Task: estimate the DFT-PBEsol result for CoAg2Al in P3m1 (at 15 GPa).
Answer: volume 13.3 Å³/atom

Task: estimate the rev-vdW-DF2 result for Bi2Te2S in R3m.
Answer: volume 32.3 Å³/atom
Measurements on Bi2Te2S (R-3m) find a volume of 32.29 Å³/atom (diffraction).

Task: estimate the CHGNet 0.3.0 (machine-learned potential) result for CaCoNiP2 in I-4m2 (uniaxial strain ε = +1.2% along [001]).
Answer: volume 14.1 Å³/atom

Task: estimate the PET-OMat-S (machine-learned potential) result for SnSi7 in P-4m2 (on the lattice of GeSi7).
Answer: stiffness matrix element C44 59.92 GPa, νH 0.287, polycrystalline longitudinal sound velocity 7.243 km s⁻¹, polycrystalline shear wave velocity 3.958 km s⁻¹ and θD^el 478.0 K

Task: estimate the MACE-MPA-0 (machine-learned potential) result for VHfTaTe6 in P3m1 (remark: doubtful: it includes the strain energy of another functional's geometry).
Answer: E_f -0.46 eV atom⁻¹

Task: estimate the BLYP result for cubic SbNa3 in Fm-3m.
Answer: volume 27.6 Å³/atom
Measurements on SbNa3 (P63/mmc) find a volume of 29.48 Å³/atom (diffraction).

Task: estimate the PET-OMAD-S+D3(BJ) (machine-learned potential) result for Pb3LaTa3O12 in R3m (uniaxial strain ε = +1% along [0001]).
Answer: total energy per atom referenced to zero strain 0.627 meV atom⁻¹ and axial stress under uniaxial loading (tensile positive) 1.565 GPa

Task: estimate the PET-MAD-S 1.6 (machine-learned potential) result for NiAs-type TiAs (under biaxial strain of +1.6% in the (0001) plane, other dimensions fixed).
Answer: total energy per atom referenced to zero strain 6.625 meV atom⁻¹ and average in-plane stress (tensile positive) 3.643 GPa

Task: estimate the rSCAN result for a free-standing 2D crystal of InSe.
Answer: effective mass of electrons 0.20 m_e

Task: estimate the DFT (r2SCAN) result for Cu2FeTiSe4 in I-42m (remark: doubtful).
Answer: lattice parameter c 11.01 angstrom

Task: estimate the optB88-vdW result for TiNbSe2Te2 in Pm.
Answer: computed electronic band gap 0.00 eV

Task: estimate the DFT-PBEsol result for Au3CuSn4 in P2/m (uniaxial strain ε = +1.5% along [001]).
Answer: computed electronic band gap 0.00 eV